Computed values

PET-OMAD-S (machine-learned potential) gives RuPt2Cd (space group P4/mmm) a volume of 15 Å³/atom.

PET-MAD-S 1.6 (machine-learned potential) gives Ga₃AlN₃As (space group Pm, monoclinic) a volume of 13 Å³/atom.

DFT (PBEsol) predicts that RbCdSbBr₃Cl₃ (space group P1, triclinic) (-1.6% strain applied along the [100] axis) has a volume of 34 Å³/atom.

revPBE0 predicts that WMoO6 (space group R3m) (at 2 GPa) has a volume of 14 Å³/atom.

HSE06+D3(BJ) predicts that silver iodide (AgI) (space group Cmme, orthorhombic) has a volume of 33 Å³/atom. When AgI (P6mm) is measured, the volume is 34.45 Å³/atom (diffraction).

PET-OMAD-S (machine-learned potential) predicts that zirconium tungsten titanium silicide (ZrWTi₂Si₄) (space group Pm, monoclinic) has a volume of 15 Å³/atom.

optB88-vdW gives niobium gold carbide (Nb₂AuC) (space group R3̄m, rhombohedral) a volume of 15 Å³/atom.

DFT (r2SCAN) gives K6OTe2 (space group Fm-3m) a volume of 34 Å³/atom.

GFN1-xTB (tight binding) predicts that Ga₂AlP₂As (space group P3̄m1, trigonal) has a volume of 18 Å³/atom.

PET-OMat-S (machine-learned potential) predicts that intermetallic Nb₃MoRu₂ (space group P4/mmm, tetragonal) has a volume of 16 Å³/atom.

DFT (r2SCAN) predicts that intermetallic PrFe₂ (space group Fd3̄m, cubic) (remark: doubtful) has a volume of 17 Å³/atom.

DFT (PBEsol) predicts that CaPd2As3P (space group Imm2) has a volume of 21 Å³/atom.